Experimentally, NbSe2 (P63/mmc) has a volume of 21.44 Å³/atom (diffraction). vdW-DF3-opt2 predicts that 2H-NbSe2 (remark: doubtful: a label or description may not fit the structure that was computed) has a volume of 22.0 Å³ per atom. When UAs (Fm-3m) is measured, the volume is 23.96 Å³/atom (diffraction). LDA predicts that B1 UAs has a volume of 22.3 Å³ per atom. HSE predicts that Ba2Pt3CuSn4 [P-4m2] (at 1.5 GPa) has a theoretical band gap of 0.00 eV. As measured, Pd3Ta (I4/mmm) has a volume of 15.01 Å³/atom (diffraction). HSE predicts that D022 Pd3Ta has a volume of 15.1 Å³ per atom. r²SCAN predicts that L10 AlTi has a volume of 16.1 Å³ per atom. LAK predicts that the tungsten iridium oxide WIrO4 [Cmmm] (+0.5% equibiaxial strain in (100)) has a density of states within about 0.2 eV of the Fermi level of 0.230 states/eV per atom. r²SCAN predicts that the lanthanum copper lead sulfide La3CuPbS7 [P6_3] has an elastic Debye temperature of 230.6 K. MACE-MPA-0 (machine-learned potential) predicts that the Zn-Ga-Mg compound Zn2GaMg [Pmma] has a bulk modulus of 53 GPa. GGA-PBEsol predicts that CoPt6Fe5 [Cmmm] has a density of 15.64 g/cm³, a mean distance to the nearest neighbour of 2.637 Å, a lattice constant a of 3.794 Å, a lattice constant b of 11.38 Å, a lattice constant c of 7.421 Å and a mean distance from the Fe site to its 12 nearest neighbours of 2.666 Å. GGA-PBEsol predicts that Sr2Ca2Mg2P2BiSb [Cm] has an energy of formation of -0.97 eV per atom. GGA-PBEsol predicts that the W-Co-Fe compound WCoFe6 [Fmmm] (remark: doubtful) has a volume of 10.8 Å³ per atom. r²SCAN gives cubic double perovskite TaCrSr2O6 (FM spin arrangement) a net moment of 0.30 μB per atom. SCAN0 predicts that the yttrium lutetium nitride YLuN2 [P-3m1] (+1.2% equibiaxial strain in (0001)) has a theoretical band gap of 1.91 eV. r²SCAN gives MnNi3Ga2 [P-3m1] (spins up-up-down) a net moment of 0.25 μB per atom. As measured, unstrained Ta2Co (I4/mcm) has a volume of 15.49 Å³/atom (diffraction). EAM (force field) gives Ta2Co [I4/mcm] (-1.5% uniaxial strain along [110]) a volume of 15.7 Å³ per atom. LDA predicts that D019 GaFe3 (120° spin structure) has a net moment of 0.00 μB per atom.